r2SCAN gives orthorhombic PdPtSi2 (Pmn21) ((001)-plane biaxial strain: +1%) a volume of 15.1 Å³/atom.
PET-OMat-S (machine-learned potential) predicts that CoNi3B2 (Fmm2) has a bulk modulus of 257 GPa.
PET-OMAD-S (machine-learned potential) predicts that rhombohedral Ag2Bi (R-3m) (remark: without LO-TO splitting) has a highest zone-center phonon of 153 cm-1.
PBEsol gives orthorhombic Ni2GaBi (Pmc21) (-1.2% uniaxial strain parallel to [001]) a volume of 15.8 Å³/atom.
rigid-ion Morse (force field) predicts that tetragonal Zr2SnSiO8 (I-4m2) ((001)-plane biaxial strain: +1%) has an energy relative to the unstrained cell of 3.421 meV/atom and a mean in-plane stress, positive in tension of 4.429 GPa.
HSE06 gives hexagonal AlB3N4 (P-6m2) (pressure: 2 GPa) a theoretical band gap of 3.59 eV.
PBE gives rock-salt YP (Fm-3m) a volume of 22.8 Å³/atom. When it is measured, the volume is 22.57 Å³/atom (diffraction).
MACE-MPA-0 (machine-learned potential) predicts that Pt5AgCu3Al3 (P2/m) (-3% biaxial strain in the (100) plane) has an energy relative to the unstrained cell of 23.51 meV/atom and a mean in-plane stress, positive in tension of -8.799 GPa.
revPBE+D3(BJ) gives PbCdSSe (R3m) (at 2 GPa) a volume of 23.2 Å³/atom.
PBE predicts that a sheet of GeZrBi2Br2 (on the lattice of HfZrBi2Br2) has a mean distance to the nearest neighbour of 2.822 Å, a height between the outermost atoms of 4.122 Å and a mean distance from the Ge site to its 8 nearest neighbours of 3.035 Å.
PBE predicts that orthorhombic In2AlAs2Sb (Imm2) (+1.2% uniaxial strain parallel to [001]) has a theoretical band gap of 0.00 eV.
LDA gives orthorhombic CrB (+2% uniaxial strain parallel to [010]) a lowest optical phonon at the zone centre (negative if imaginary) of 281.5 cm⁻¹.
PBE+D3(BJ) gives monoclinic Sn2Mo2Se7Te (Pm) a volume of 24.5 Å³/atom.
PBEsol gives CdHgZn2S4 (P3m1) (-1.2% biaxial strain in the (0001) plane) a volume of 21.7 Å³/atom.
PBEsol predicts that trigonal TaSi3C4 (P3m1) has a density of states within about 0.2 eV of the Fermi level of 0.351 states/eV per atom.
PBE predicts that rutile TiO2 (-2% uniaxial strain parallel to [001]) has a volume of 10.6 Å³/atom. Experiment gives unstrained TiO2 (P42/mnm) a volume of 10.41 Å³/atom (diffraction).
PBEsol gives alpha-Ti (P63/mmc) a density of states within about 0.2 eV of the Fermi level of 1.016 states/eV per atom.
r²SCAN0 gives orthorhombic Sc2InAlN4 (Pmmm) ((001)-plane biaxial strain: +1.5%) a theoretical smallest direct gap of 3.057 eV.
LDA predicts that trigonal Cu2ZrP2 (P-3m1) (+1.2% uniaxial strain parallel to [0001]) has a density of states within about 0.2 eV of the Fermi level of 0.145 states/eV per atom, an energy relative to the unstrained cell of 1.361 meV/atom and a uniaxial stress, positive in tension of 2.417 GPa.
PBEsol gives monoclinic WP2 (C2/m) (under uniaxial strain of +3% in the [001] direction, other dimensions fixed) a mean distance to the nearest neighbour of 2.398 Å, a shortest distance from P to its first shell of neighbours of 2.210 Å and a longest distance from P to its first shell of neighbours of 2.813 Å.
Stillinger-Weber (force field) predicts that orthorhombic Cd2HgSTe2 (Imm2) (+1.6% uniaxial strain parallel to [001]) has an energy relative to the unstrained cell of 1.046 meV/atom and a uniaxial stress, positive in tension of 0.691 GPa.
PET-OMat-S (machine-learned potential) gives RhAuPb4 (I422) (-1% biaxial strain in the (001) plane) a volume of 24.5 Å³/atom.
PBE gives Cu3Bi2PS6 (P-3m1) a volume of 18.5 Å³/atom.
PBEsol predicts that CuAu-ordered In0.5Ga0.5Sb has a lowest optical phonon at the zone centre (negative if imaginary) of 41.79 cm⁻¹.
PET-OMat-S (machine-learned potential) gives rhombohedral AuPO2 (R-3m) an elastic constant C44 of 20.90 GPa, a Poisson's ratio (Hill average) of 0.381, a longitudinal speed of sound in a polycrystal of 4.322 km/s, a transverse speed of sound in a polycrystal of 1.896 km/s and an elastic Debye temperature of 268.5 K.
SevenNet-0 (machine-learned potential) gives trigonal Ga3P2Sb (P3m1) (at the lattice parameters of Ga3As2Sb) a shear modulus (Hill average) of 21.41 GPa, a Young's modulus (Hill average) of 50.82 GPa, an elastic constant C11 of 57.50 GPa, an elastic constant C12 of 14.60 GPa, an elastic constant C13 of 11.03 GPa and an elastic constant C33 of 55.14 GPa.
HSE06@PBE gives perovskite MgGeO3 (Pnma) (+0.5% biaxial strain in the (001) plane) a theoretical band gap of 4.61 eV. When unstrained MgGeO3 (Pbca) is measured, the optical gap is 5.68 eV (polycrystal, 295 K, diffuse reflectance).
LDA predicts that trigonal ordered ZnSe0.5Te0.5 (P3m1) has a formation energy of -0.52 eV/atom.
PET-OMat-S+D3(BJ) (machine-learned potential) gives monoclinic Sn3GeSi2N8 (Pm) ((010)-plane biaxial strain: -0.75%) an energy relative to the unstrained cell of 1.139 meV/atom and a mean in-plane stress, positive in tension of -2.037 GPa.
MACE-MPA-0 (machine-learned potential) gives IrNi3 (Pmm2) a shear modulus (Hill average) of 100.5 GPa, a Young's modulus (Hill average) of 264.7 GPa, a Poisson's ratio (Hill average) of 0.317, a longitudinal speed of sound in a polycrystal of 5.420 km/s, a transverse speed of sound in a polycrystal of 2.804 km/s and an elastic Debye temperature of 408.6 K.
r²SCAN+rVV10 predicts that trigonal WNbS2Se2 (P3m1) has a density of states within about 0.2 eV of the Fermi level of 0.444 states/eV per atom.
rev-vdW-DF2 predicts that trigonal GeGa4Te7 (P-3m1) has a volume of 26.9 Å³/atom.